{"compound": "wolframite-type GaTaO4", "space_group": "P2/c", "method": "HSE", "calculated least direct gap [eV]": 5.41, "calculated band gap with spin-orbit coupling [eV]": 5.20, "density [g/cm³]": 8.22, "energy above competing phases [meV/atom]": 9, "experiment": "band gap 4.61 eV (powder, diffuse reflectance)"}
{"compound": "FeMn3S6", "space_group": "P1, triclinic", "method": "HSE", "calculated least direct gap [eV]": 0.75}
{"compound": "CaP2Zn2", "space_group": "P-3m1, trigonal", "method": "r²SCAN", "calculated least direct gap [eV]": 1.42}
{"compound": "CuBeGaSe3", "space_group": "Cc", "method": "HSE", "calculated least direct gap [eV]": 2.10, "calculated band gap with spin-orbit coupling [eV]": 2.05}